{"compound": "AlTiN2", "space_group": "Pmmn, #59", "method": "MACE-MPA-0 (machine-learned potential)", "formation energy from the elements [eV atom⁻¹]": -1.43}
{"compound": "ordered Ge0.5Si0.5O2", "space_group": "P-421m, #113", "method": "PBEsol", "conduction-band effective mass [m0]": 0.35}
{"compound": "CuAu-ordered GaSb0.5As0.5", "space_group": "P-4m2, #115", "system": "+0.8% biaxial strain in the (110) plane", "method": "SCAN", "V/N [Å³ per atom]": 26.0}
{"compound": "YScO3", "space_group": "R3c, #161", "system": "-2.25% uniaxial strain along [0001], other dimensions held", "method": "mBJ", "hole conductivity effective mass (directional harmonic mean) [m0]": 1.911}
{"compound": "GaAlNAs", "space_group": "R3m", "system": "on the lattice of GaAlNSb", "method": "vdW-DF-cx", "remark": "doubtful", "mean carrier speed at the Fermi energy [10⁵ m/s]": 7.982}
{"compound": "ordered Al0.5Ga1.5O3", "space_group": "Cm, #8", "system": "+2% biaxial strain in the (010) plane", "method": "GFN1-xTB (tight binding)", "V/N [Å³ per atom]": 11.4}
{"compound": "tetragonal zircon VBiO4", "space_group": "I41/amd, #141", "system": "at 12 GPa", "method": "PBEsol", "static dielectric constant": 21.1, "measured": "VBiO4 (monoclinic scheelite) at ambient pressure: static permittivity = 68 (ceramic, at microwave frequency)"}
{"compound": "H4NF phase I", "system": "+1% biaxial strain in the (0001) plane", "method": "PBEsol", "remark": "doubtful", "hole conductivity effective mass (directional harmonic mean) [m0]": 5.481}
{"compound": "thortveitite-type Cd2As2O7", "space_group": "C2/m, #12", "method": "PBEsol", "mean Cd-site bond distance (CN = 6) [angstrom]": 2.286}
{"compound": "ordered NbS0.5Se1.5", "space_group": "P3m1, #156", "method": "PBE+D3(BJ)", "formation energy from the elements [eV atom⁻¹]": -0.92}
{"compound": "Ga4SeS3", "space_group": "P3m1", "method": "LDA", "calculated energy band gap [eV]": 1.23}
{"compound": "MoIrO5", "space_group": "Amm2, #38", "method": "PBE", "V/N [Å³ per atom]": 13.3}
{"compound": "Gd2SiMoO8", "space_group": "I-4, #82", "system": "+0.75% biaxial strain in the (001) plane", "method": "PBEsol", "V/N [Å³ per atom]": 11.9}
{"compound": "ordered In0.5Ga0.5Te", "space_group": "P-6m2, #187", "method": "PBE+D3", "calculated energy band gap [eV]": 0.25}
{"compound": "Fe2ScAlO6", "space_group": "R3, #146", "method": "PBEsol", "density [g/cc]": 4.688, "mean nearest-neighbor separation [angstrom]": 1.925, "unit-cell parameter a [angstrom]": 5.014, "c-axis lattice parameter [angstrom]": 13.65, "mean Sc-site bond distance (CN = 6) [angstrom]": 2.103}
{"compound": "HgBa2B2O6", "space_group": "R-3m, #166", "method": "PBEsol", "V/N [Å³ per atom]": 13.9}
{"compound": "ordered Cd0.5Hg0.5S", "space_group": "F-43m, #216", "method": "HSE06+D3(BJ)", "calculated energy band gap [eV]": 1.20}
{"compound": "rock-salt YN", "method": "optB86b-vdW", "V/N [Å³ per atom]": 14.5, "measured": "volume = 14.65 Å³/atom (diffraction)"}
{"compound": "Zn4CuAs3", "space_group": "P-6m2, #187", "method": "PET-OMat-S (machine-learned potential)", "V/N [Å³ per atom]": 18.8}
{"compound": "ScInGa2Al2N6", "space_group": "Cm", "method": "r²SCAN", "unit-cell parameter a [angstrom]": 11.93, "unit cell dimension b [angstrom]": 3.271, "c-axis lattice parameter [angstrom]": 7.771, "density [g/cc]": 4.947, "mean nearest-neighbor separation [angstrom]": 1.945, "cell angle beta (conventional cell) [°]": 104.6}
{"compound": "Fe6Ta7B8", "space_group": "P6/m, #175", "method": "PBE", "total magnetic moment per atom [Bohr magnetons per atom]": 0.00}
{"compound": "1T-PtSe2", "space_group": "P-3m1", "system": "-1.5% biaxial strain in the (0001) plane", "method": "rev-vdW-DF2", "remark": "without LO-TO splitting", "highest optical phonon frequency at Γ [1/cm]": 223}
{"compound": "Ba3B2As4", "space_group": "P212121, #19", "method": "revPBE+D3(BJ)", "calculated energy band gap [eV]": 1.40}
{"compound": "TaScO4", "space_group": "P-4m2, #115", "system": "at 3 GPa", "method": "LDA", "V/N [Å³ per atom]": 10.0}
{"compound": "MoVCl6", "space_group": "P-31m, #162", "system": "+1% biaxial strain in the (10-10) plane", "method": "rVV10", "c-axis lattice parameter [angstrom]": 5.899, "density [g/cc]": 3.118, "mean nearest-neighbor separation [angstrom]": 2.413, "shortest V nearest-neighbour distance [angstrom]": 2.408, "distance from vanadium to the furthest atom in its first coordination sphere [angstrom]": 2.410, "out-of-plane strain normal to (10-10) [%]": -0.455}
{"compound": "BiTlS2", "space_group": "R-3m, #166", "method": "MACE-MPA-0 (machine-learned potential)", "V/N [Å³ per atom]": 28.1, "measured": "volume = 26.59 Å³/atom (295 K, diffraction)"}
{"compound": "Pb3Si5", "space_group": "Pmm2", "method": "PET-OMat-S (machine-learned potential)", "compression modulus [GPa]": 49}
{"compound": "Mg6WSO12", "space_group": "R-3", "method": "PBEsol", "V/N [Å³ per atom]": 10.1}
{"compound": "SnAlCu2", "space_group": "P-6m2, #187", "method": "PBEsol", "remark": "doubtful", "density of states within about 0.2 eV of the Fermi energy [states/eV per atom]": 0.302}
{"compound": "Nb4Zn3In6Si3", "space_group": "Pmm2", "method": "PET-OMat-S (machine-learned potential)", "remark": "without LO-TO splitting", "highest optical phonon frequency at Γ [1/cm]": 290}
{"compound": "D023 Al3Hf", "space_group": "I4/mmm, #139", "system": "+3% biaxial strain in the (110) plane", "method": "PBEsol", "V/N [Å³ per atom]": 17.6}
{"compound": "TaNb6P7", "space_group": "P-6m2", "method": "PET-MAD-S 1.6 (machine-learned potential)", "formation energy from the elements [eV atom⁻¹]": -1.10}